Computed values

- Yb3(PO4)2 in R-3m, No. 166: r²SCANh calculated band gap 1.58 eV
- PrFeCo4 in Cmmm, No. 65: r2SCAN (remark: 4f moments left out) largest atomic moment 2.87 μB, magnetisation 1.18 T, size of the spin polarisation at Fermi level 65 %, lead of parallel spins over the best other order 158 meV per magnetic atom
- Mn3Cu3As2P in P-62m, No. 189: r2SCAN density 6.78 g/cm³, cohesive energy 3.66 eV/atom, states at Fermi level 0.147 per eV per atom
- 1T-FeCl2 in P-3m1, No. 164: r²SCAN+rVV10 volume 21.0 Å³/atom; vs expt.: FeCl2 (R-3m): volume = 21.91 Å³/atom (diffraction)
- RbTlSe2 in I-4m2, No. 119: r²SCAN+rVV10 net magnetic moment 0.00 μB/atom
- IrTeBr in F-43m, No. 216: r²SCAN+D4 formation energy -0.30 eV/atom
- Fe3Zn in Fm-3m, No. 225: r2SCAN formation energy 0.04 eV/atom
- K2Co2O5 in C2/c, No. 15: r²SCAN+U density 3.26 g/cm³
- Tl2CdGeTe4 in I-42m, No. 121: r²SCAN+rVV10 net magnetic moment 0.00 μB/atom
- Hf3Zr3Te6S4 in R-3m, No. 166, without spin polarization: r²SCAN+rVV10 density 6.92 g/cm³, cohesive energy 5.38 eV/atom, states at Fermi level 0.35 per eV per atom
- CaRhIn2 in Cmcm, No. 63: r2SCAN formation energy -0.63 eV/atom
- V4C2N in P2/c, No. 13, without spin polarization: r2SCAN density 5.81 g/cm³, cohesive energy 6.33 eV/atom, states at Fermi level 0.691 per eV per atom
- Hf2Cr3Fe in R-3m, No. 166: PBE volume 14.6 Å³/atom
- Ni2In-type MnCoSi in P6_3/mmc, No. 194: PBE largest atomic moment 2.46 μB, magnetisation 0.00 T, size of the spin polarisation at Fermi level 0.0 %, lead of parallel spins over the best other order -5 meV per magnetic atom; vs expt.: MnCoSi (Pnma): ordered moment = 2.6 μB (for Mn, 4.2 K, neutron diffraction)
- RhBi3 in Pnma, No. 62: r²SCAN+rVV10 calculated band gap 0.00 eV; vs expt.: band gap = 0 eV (NiB3 type, orthorhombic, a metal, no gap)
- LuPdP in P-62m, No. 189: r2SCAN formation energy -1.33 eV/atom